DFT results

Crystal  Symmetry  Method  Remark  Mean atomic volume [Å3/atom]  observed
PtAg3  Pm-3m  MACE-MPA-0 (machine-learned potential)  -  17.2  -
hcp Cd  P63/mmc  CHGNet 0.3.0 (machine-learned potential)  doubtful: it relaxed to a cell whose proportions differ from the given one's by over 8%  22.6  volume = 21.59 Å³/atom (diffraction)